Computed values

Within DFT-PBEsol, Ta replacing Zr (Ta$_\text{Zr}$) (next to 3 C and 3 N) in CN$_2$Zr$_3$ (#164) (on 1 of 12 sublattice sites) is found to have a density of states within about 0.4 eV of the Fermi level of 0.315 states/eV per atom.

Within DFT-r2SCAN, Sr replacing La (Sr$_\text{La}$) in intermetallic LaPt$_5$ (#191) (on 1 of 6 sublattice sites) is found to have a density of states within about 0.4 eV of the Fermi level of 0.591 states/eV per atom.

Within DFT-PBEsol, Hf3CN2 (P-3m1) is found to have a density of states within about 0.4 eV of the Fermi level of 0.271 states/eV per atom.

Within RPBE, hafnium titanium nitride (HfTi$_2$N$_3$) (#164) is found to have a density of states within about 0.4 eV of the Fermi level of 0.374 states/eV per atom.

Within DFT (LDA), intermetallic Ni$_4$AgCuSn$_2$ (#123) is found to have a density of states within about 0.4 eV of the Fermi level of 0.582 states/eV per atom.

lanthanum vanadium germanide (LaVGe$_3$) (#194) was studied in DFT-PBEsol, where its density of states within about 0.4 eV of the Fermi level equals 0.444 states/eV per atom.

Within DFT-PBE, Pb replacing Ag (Pb$_\text{Ag}$) (site 2 of 3) in intermetallic Ag$_5$In$_3$ (#164) (on 1 of 20 sublattice sites) is found to have a density of states within about 0.4 eV of the Fermi level of 0.358 states/eV per atom.

P replacing Si (P$_\text{Si}$) (next to 4 Ge) in CGeSi$_2$ (#25) (6.25% P-doped) was studied in WC, where its density of states within about 0.4 eV of the Fermi level equals 0.159 states/eV per atom.

GeSiTi$_2$ (#12) (ε$_{biaxial}$ = +2.4%, strain plane (001) in the ordered-cell basis) was studied in DFT-r2SCAN, where its density of states within about 0.4 eV of the Fermi level equals 0.551 states/eV per atom.

Within DFT-r2SCAN, a neutral vacancy on the Al sublattice (V$_\text{Al}$) (next to 1 N) in Al$_2$Ga$_4$N$_5$P (#156) (calculated in a cell of 36 atoms) is found to have a density of states within about 0.4 eV of the Fermi level of 0.051 states/eV per atom.

Within r2SCAN+D3(BJ), Nb replacing Hf (Nb$_\text{Hf}$) (next to 4 Se and 2 Te) in Hf$_2$Se$_3$Te (#164) (25% Nb-doped) is found to have a density of states within about 0.4 eV of the Fermi level of 0.304 states/eV per atom.

A15 GeNb$_3$ was studied in RPBE (remark: doubtful), where its density of states within about 0.4 eV of the Fermi level equals 1.050 states/eV per atom.

hafnium tantalum tungsten carbide (Hf$_3$TaWC$_5$) (#44) was studied in DFT-PBE, where its density of states within about 0.4 eV of the Fermi level equals 0.285 states/eV per atom.

Mn replacing Fe (Mn$_\text{Fe}$) in L12 Fe$_3$Pt (#221) (16.7% Mn-doped) was studied in DFT-PBEsol, where its density of states within about 0.4 eV of the Fermi level equals 1.213 states/eV per atom, its spin polarisation near the Fermi level equals -25.60 %, its net spin moment of the cell equals 16.83 μB and its largest spin moment on one atom equals 2.955 μB.

Within DFT-r2SCAN, In replacing Si (In$_\text{Si}$) in lanthanum manganese silicide (LaMnSi) (#129) (25% In-doped) (remark: doubtful: it relaxed to a cell whose proportions differ from the given one's by over 8%) is found to have a density of states within about 0.4 eV of the Fermi level of 0.608 states/eV per atom, a spin polarisation near the Fermi level of -21.34 %, a net spin moment of the cell of 14.67 μB and a largest spin moment on one atom of 3.820 μB.

titanium niobium tungsten carbide (TiNb$_5$W$_2$C$_4$) (#6) was studied in DFT-PBE, where its density of states within about 0.4 eV of the Fermi level equals 0.429 states/eV per atom.

A neutral vacancy on the Zn sublattice (V$_\text{Zn}$) (next to 3 Al, 6 Pt and 4 Zn) in intermetallic Pt$_3$Zn$_3$Al$_2$ (#6) (calculated in a cell of 32 atoms) was studied in AM05, where its density of states within about 0.4 eV of the Fermi level equals 0.308 states/eV per atom.

Within DFT-PBEsol, a neutral vacancy on the vanadium sublattice (v$_\text{V}$) in zirconium vanadium nitride (Zr$_2$VN$_3$) (#164) (calculated in a cell of 24 atoms) is found to have a density of states within about 0.4 eV of the Fermi level of 0.443 states/eV per atom, a net spin moment of the cell of 0.005 μB and a largest spin moment on one atom of 0.002 μB.

Ga replacing Co (Ga$_\text{Co}$) (6-fold site) in pentlandite Co$_9$S$_8$ (on 1 of 18 sublattice sites) was studied in DFT-PBEsol, where its density of states within about 0.4 eV of the Fermi level equals 0.539 states/eV per atom.

Within DFT-PBEsol, a neutral C antisite on the N site (C$_\text{N}$) in CNNbTa (#186) ((0001)-oriented, in-plane biaxial strain of -0.8%, supercell size 32 atoms) (remark: doubtful: the average over energy may be far from the value at the Fermi level itself, and can even change the other way) is found to have a density of states within about 0.4 eV of the Fermi level of 0.291 states/eV per atom.

Al (Fm-3m) was studied in DFT-r2SCAN, where its density of states within about 0.4 eV of the Fermi level equals 0.374 states/eV per atom, its Drude plasma energy (mean over directions) equals 12.34 eV and its resistivity times mean free path, ρλ (mean over directions) equals 5.373 10⁻¹⁶ Ω m². As measured, it has a plasma energy of 14.75 eV (fcc, optical) and a product of resistivity and mean free path of 7.6 10⁻¹⁶ Ω m² (single crystal, by Fuchs' model, residual resistivity against thickness).

A neutral Li interstitial (Li$_\text{i}$) in iridium tungsten oxide (IrWO$_5$) (#38) (calculated in a cell of 28 atoms) was studied in DFT-r2SCAN, where its density of states within about 0.4 eV of the Fermi level equals 0.264 states/eV per atom.

Within DFT-r2SCAN, Ge substituting for Al in W2AlGaB2 (C2) (1 in 5) is found to have a density of states within about 0.4 eV of the Fermi level of 0.204 states/eV per atom.

Within DFT-PBE, Sb replacing Si (Sb$_\text{Si}$) (site 2 of 6) in GeSi$_3$Sn (#160) (on 1 of 18 sublattice sites) is found to have a density of states within about 0.4 eV of the Fermi level of 0.139 states/eV per atom.

Within DFT-PBE, CHf$_2$N$_3$Ti$_2$ (#160) is found to have a density of states within about 0.4 eV of the Fermi level of 0.341 states/eV per atom.

intermetallic TaNb$_3$ (#225) was studied in optB88-vdW, where its density of states within about 0.4 eV of the Fermi level equals 1.404 states/eV per atom.

L10 PdPt (biaxially strained by -0.5% in the (001) plane) was studied in PBE+rVV10L (remark: doubtful), where its density of states within about 0.4 eV of the Fermi level equals 1.493 states/eV per atom.

Within r2SCAN+rVV10, titanium cobalt nickel silicide (TiCo$_2$NiSi$_5$) (#44) is found to have a density of states within about 0.4 eV of the Fermi level of 0.360 states/eV per atom.

Ge replacing Al (Ge$_\text{Al}$) (4-fold site) in intermetallic Pt$_3$Al$_7$ (#229) (3.57% Ge-doped) was studied in DFT-PBEsol, where its density of states within about 0.4 eV of the Fermi level equals 0.238 states/eV per atom.

A neutral Si vacancy (site 1 of 2) in PtPdSi2 (Pmn21) (32-atom cell) was studied in rev-vdW-DF2, where its density of states within about 0.4 eV of the Fermi level equals 0.261 states/eV per atom.

intermetallic Ni$_2$AuIn$_3$ (#65) was studied in DFT-PBE (remark: doubtful: the average over energy may be far from the value at the Fermi level itself, and can even change the other way), where its density of states within about 0.4 eV of the Fermi level equals 0.481 states/eV per atom.

Within DFT-PBEsol, a neutral C self-interstitial (C$_\text{i}$) in BCSc (#194) (calculated in a cell of 24 atoms) is found to have a density of states within about 0.4 eV of the Fermi level of 0.189 states/eV per atom.